Calculated properties

Q: What does DFT-r2SCAN give for Cr₂N [Pbcn]?
A: The atomic volume is 9.4 Å³/atom.
In experiments on Cr2N (P-31m), the volume is 9.97 Å³/atom (diffraction).

Q: What does PET-OMat-S (machine-learned potential) give for murdochite-type Mg₆MnO₈?
A: The atomic volume is 10.2 Å³/atom.

Task: estimate the rev-vdW-DF2 result for MnNiSeS [Pmm2] (ε_[010] = +2%, uniaxial).
Answer: atomic volume 17.3 Å³/atom

Q: What does DFT-r2SCAN give for SbAl₄PAs₄ [Imm2] (external pressure of 4 GPa)?
A: The atomic volume is 23.0 Å³/atom.

Task: estimate the BLYP result for 4H-Ge [P6₃/mmc].
Answer: atomic volume 25.7 Å³/atom
Experimentally, Ge (Fd-3m) has a volume of 22.63 Å³/atom (298 K, diffraction).

Q: What does PET-OMat-S (machine-learned potential) give for PbMn₂Cl₆ [P3̄1m] (ε_[0001] = +1%, uniaxial)?
A: The atomic volume is 26.4 Å³/atom.

Task: estimate the DFT-PBEsol result for TiCo₆Ge₆ [P6/mmm].
Answer: atomic volume 12.5 Å³/atom

Task: estimate the DFT-r2SCAN result for MgPdNiIn [F4̄3m].
Answer: atomic volume 15.6 Å³/atom